Calculated properties

Within r²SCAN, Zn3Ag [P-6m2] is found to have a ρab (phonon-limited, 300 K) of 7.215 uOhm cm, a phonon-limited resistivity along the c axis at 300 K of 5.841 uOhm cm, an EPC constant λ of 0.389 and an average distance an electron travels between collisions at 300 K of 16.14 nm. Measurements on Ag0.25Zn0.75 (alloy, P63/mmc) find an electron–phonon coupling constant of 0.312.
Within Stillinger-Weber (force field), Cd3ZnTeS3 [Pmm2] is found to have a K0 of 63 GPa.
Within PBEsol+SOC, InGe [P4/mmm] is found to have an electronic density of states near the Fermi level (within about 0.2 eV) of 0.494 states/eV per atom and an average Fermi velocity of 11.85 10⁵ m/s.
Ba2InPO6 [Fm-3m] (+2.25% biaxial strain in the (001) plane) was studied in DD-r²SCANH, where its theoretical minimum vertical band gap equals 2.889 eV.
Within PET-OMAD-S (machine-learned potential), W4GaC2As [P-6m2] is found to have an average volume per atom of 13 Å³ per atom.
Within DD-RSH-CAM, MoN2 [P63/mmc] is found to have a theoretical minimum vertical band gap of 1.455 eV.
AuAg [R-3m] was studied in LDA, where its electronic density of states near the Fermi level (within about 0.2 eV) equals 0.269 states/eV per atom and its average Fermi velocity equals 13.50 10⁵ m/s.
Within GFN1-xTB (tight binding), SiC [Imm2] is found to have an average volume per atom of 12 Å³ per atom. Experimentally, SiC (R3m) has a volume of 10.36 Å³/atom (diffraction).
Within rVV10, Cu5SbTe2 [I4/mmm] is found to have an average volume per atom of 20 Å³ per atom.
Within r²SCAN, CoPt3 [C2/m] (+3.6% biaxial strain in the (001) plane, other dimensions held) (remark: without LO-TO splitting) is found to have a maximum zone-center phonon frequency (no LO-TO splitting) of 166 cm-1.
Within LDA, Sb2STeSe [P2/m] is found to have an average volume per atom of 27 Å³ per atom.
Within rVV10, TeS2 (tellurium disulfide) [R-3m] (remark: without LO-TO splitting) is found to have a maximum zone-center phonon frequency (no LO-TO splitting) of 271 cm-1.
Within MACE-MPA-0+D3(BJ) (machine-learned potential), AgHfVO5 [C2/c] (remark: doubtful: it relaxed to a cell whose proportions differ from the given one's by over 8%; without LO-TO splitting) is found to have a maximum zone-center phonon frequency (no LO-TO splitting) of 880 cm-1.
ZrHgS2 [R-3m] was studied in r²SCAN (remark: doubtful: two programs disagree under PBEsol), where its unit cell dimension c equals 26.87 Å.
Within PET-OMat-S (machine-learned potential), HfZrMoN3 [P63mc] is found to have an average volume per atom of 11 Å³ per atom.
AgAu2PS4 [I-42m] was studied in AM05+SOC (remark: doubtful: the gap is so narrow that the bands may be crossed or inverted), where its theoretical minimum vertical band gap equals 0.170 eV.